Pb4Te3S (Pm-3m) / GGA-PBEsol (remark: doubtful: the cell and its end members may not have kept one structure) / alloy formation enthalpy from the Fm-3m parent compounds PbTe and PbS 58.42 meV/atom
B3N2Sb (I-4m2) / GGA-PBEsol / formation energy per atom -0.03 eV per atom
3C-silicon carbide, uniaxial [110] strain of +2.4%, laterally clamped / HSE06@PBE / calculated E_gap 2.12 eV [observed: unstrained SiC (3C, F-43m): band gap 2.36 eV (298 K)]
B1 lead sulfide, (001) in-plane biaxial strain of +3% / GGA-PBEsol (remark: without LO-TO splitting) / highest-frequency Γ mode without LO–TO splitting 75 cm-1 [observed: unstrained PbS (Fm-3m): highest zone-centre phonon 65.04 cm⁻¹ (300 K, zone-centre TO phonon)]
ScTiRu2 (P4/mmm) / GGA-PBEsol / calculated E_gap 0.00 eV
PbTiO3 (lead titanate) (P4mm), (001) in-plane biaxial strain of +1% / GGA-PBEsol (remark: doubtful) / lattice thermal conductivity parallel to c (300 K) 2.571 W/m-K [observed: unstrained PbTiO3 (P4mm): thermal conductivity 2 W/(m K) (single crystal)]
α-magnesium hydride, strained +4.5% in shear between [001] and [100] / WC / total energy per atom referenced to zero strain 2.320 meV/atom / τ 1.646 GPa
Ta3VN4 (P-6m2) / PET-OMAD-S (machine-learned potential) / elastic modulus C44 188.2 GPa / Poisson's ratio (Voigt–Reuss–Hill average) 0.230 / polycrystalline P-wave velocity 6.666 km/s / polycrystalline transverse sound velocity 3.948 km/s / Debye temperature from elastic wave velocities 601.7 K
Al2InSbAs2 (I-4m2) / GGA-PBE / polycrystalline transverse sound velocity 2.648 km/s / Debye temperature from elastic wave velocities 290.1 K
In3BP4 (P-43m) / PET-OMAD-S (machine-learned potential) / Hill-averaged shear modulus G_H 39.46 GPa / modulus of elasticity (Hill average) 101.7 GPa / frequency of the highest optical mode at Γ in the computed cell 543.3 cm-1 / alloy formation enthalpy from the F-43m parent compounds InP and BP 184.4 meV/atom / Poisson's ratio (Voigt–Reuss–Hill average) 0.289 / empirical Vickers hardness estimate 5.958 GPa
β-cristobalite silica (I-42d) / rSCAN / harmonic average of the effective mass of holes over crystal directions 3.372 mₑ
marshite (copper(I) iodide) / GGA-PBE / harmonic average of the effective mass of holes over crystal directions 0.443 mₑ [observed: hole mass 1.4 m_e (from emission band temperature shift, exciton-electron collision emission)]
WZrN (P3m1) / r²SCAN / average volume per atom 13.9 Å³/atom
BN (F-43m), +3% biaxial strain in the (110) plane, other dimensions held / GGA-PBEsol / electron effective mass 0.39 mₑ
ScCuS2 (P3m1) / PET-OMAD-S (machine-learned potential) / formation energy per atom -1.36 eV per atom
Ti4CN3 (P4/mmm) / GGA-PBEsol / a-axis lattice constant 2.987 angstrom / lattice constant c 8.458 angstrom / D_calc 5.402 g/cm3 / avg. NN distance r_NN 2.103 angstrom
AlGaN2 (R-3m) / PET-OMat-S (machine-learned potential) / average volume per atom 9.1 Å³/atom
InAlSb2 (P-4m2) / GGA-PBEsol / electron effective mass 0.04 mₑ
rock-salt NaCl (Fm-3m) / GGA-PBE (remark: without LO-TO splitting) / highest-frequency Γ mode without LO–TO splitting 152 cm-1 [observed: NaCl (Fm-3m): highest zone-centre phonon 164 cm⁻¹ (film, far-infrared transmission)]
ZnBeSe2 (R3m), (0001) in-plane biaxial strain of +1% / GGA-PBEsol / harmonic average of the effective mass of holes over crystal directions 0.327 mₑ / total energy per atom referenced to zero strain 1.635 meV/atom / mean in-plane stress (negative in compression) 1.410 GPa
Zn2MgO3 (I4/mmm), -0.75% uniaxial deformation along [001] / GGA-PBEsol (remark: doubtful) / harmonic average of the effective mass of holes over crystal directions 0.822 mₑ / longitudinal stress in uniaxial tension (+) or compression (−) -1.669 GPa
Pt2Si (diplatinum silicide) (I4/mmm) / LDA / average volume per atom 15.0 Å³/atom [observed: volume 15.49 Å³/atom (diffraction)]
Mg2SeS (P4/mmm) / GGA-PBEsol / D_calc 3.524 g/cm3 / avg. NN distance r_NN 2.658 angstrom / average distance from S to its 6 nearest neighbors 2.659 angstrom / average distance from Se to its 6 nearest neighbors 2.659 angstrom
B1 niobium carbide / LDA (remark: without LO-TO splitting) / highest-frequency Γ mode without LO–TO splitting 553 cm-1 [observed: zone-centre TO phonon 17 THz (zone-centre optical mode, TO and LO not distinguished)]
GeC (R-3m), +3% uniaxial strain along [1-100] / GGA-PBEsol / harmonic average of the effective mass of holes over crystal directions 0.294 mₑ / total energy per atom referenced to zero strain 11.40 meV/atom / longitudinal stress in uniaxial tension (+) or compression (−) 10.28 GPa
hcp magnesium (P63/mmc) / r²SCAN (remark: doubtful) / Fermi velocity averaged over the Fermi surface 9.232 10⁵ m/s
Cu3VSe4 (copper vanadium selenide) (I-43m) / PET-MAD-S 1.6 (machine-learned potential) / formation energy per atom -0.07 eV per atom
HfSiC2 (P3m1) / TASK / harmonic average of the effective mass of holes over crystal directions 1.069 mₑ
NbO (niobium monoxide) (Pm-3m) / PET-OMAD-S (machine-learned potential) (remark: without LO-TO splitting) / highest-frequency Γ mode without LO–TO splitting 481 cm-1
Na2KSb (Fm-3m), at a pressure of 3 GPa / GGA-PBEsol / lowest Γ-point phonon frequency excluding acoustic modes (imaginary reported as negative) 116.2 cm-1 / Tr(κ_L)/3 at 300 K 2.853 W/m-K / isotopically pure lattice thermal conductivity κ_pure at 300 K, averaged over x, y and z 2.860 W/m-K
B11 TiAg (P4/nmm), +3% biaxial strain in the (001) plane, other dimensions held / PBE+rVV10L (remark: doubtful) / Fermi velocity averaged over the Fermi surface 2.815 10⁵ m/s / total energy per atom referenced to zero strain 21.59 meV/atom
Cu3Nb (Pm-3m), in the NbZn3 lattice / GGA-PBEsol / net magnetization 0.00 μ_B/atom